Computed values

| crystal | symmetry | case | theory | result | measured |
|---|---|---|---|---|---|
| marcasite-type OsP₂ | - | - | PET-MAD-S 1.6 (machine-learned potential) | volume per atom 14.7 Å^3/atom | volume 14.45 Å³/atom (120 K, diffraction) |
| Zr2Al | I4/mcm | -0.8% biaxial strain in the (001) plane | GGA-PBEsol | lattice parameter along the a axis 6.731 Å; length of lattice vector c 5.375 Å; ρ 5.712 g/cm3; average nearest-neighbor distance 2.812 Å; shortest bond length from Zr to its first coordination sphere 2.875 Å; longest Zr bond length in the first coordination shell 3.620 Å | unstrained Zr2Al (I4/mcm): a = 6.854, c = 5.501 Å (powder, X-ray diffraction); unstrained Zr2Al (phase not stated): density 5.654 g/cm³ (X-ray density) |
| Mg₂PdZn | P4/mmm, #123 | ε = +1% along [001], all other strain components zero | revPBE | electronic density of states near the Fermi level (within about 0.2 eV) 0.316 states/eV per atom; total energy per atom referenced to zero strain 0.484 meV/atom; tension-positive uniaxial stress 0.864 GPa | - |
| NiMo | P4/mmm, #123 | - | GGA-PBEsol | heat of formation -0.01 eV per atom | - |
| GaAl₂N₂As | I4̄m2, #119 | - | LDA | lattice parameter along the a axis 3.374 Å; length of lattice vector c 14.54 Å; ρ 4.547 g/cm3; average nearest-neighbor distance 2.016 Å | - |
| HfSiC2 | P63mc | -1.5% uniaxial strain along [11-20] | HSE06@PBE | calculated VBM–CBM gap 1.69 eV | - |
| BaAg₂TiSe₄ | I222, #23 | -3% biaxial strain parallel to (010) | GGA-PBEsol | volume per atom 25.4 Å^3/atom | - |
| Ti2IrNiSi4 | Pm | - | GGA-PBEsol | heat of formation -0.54 eV per atom | - |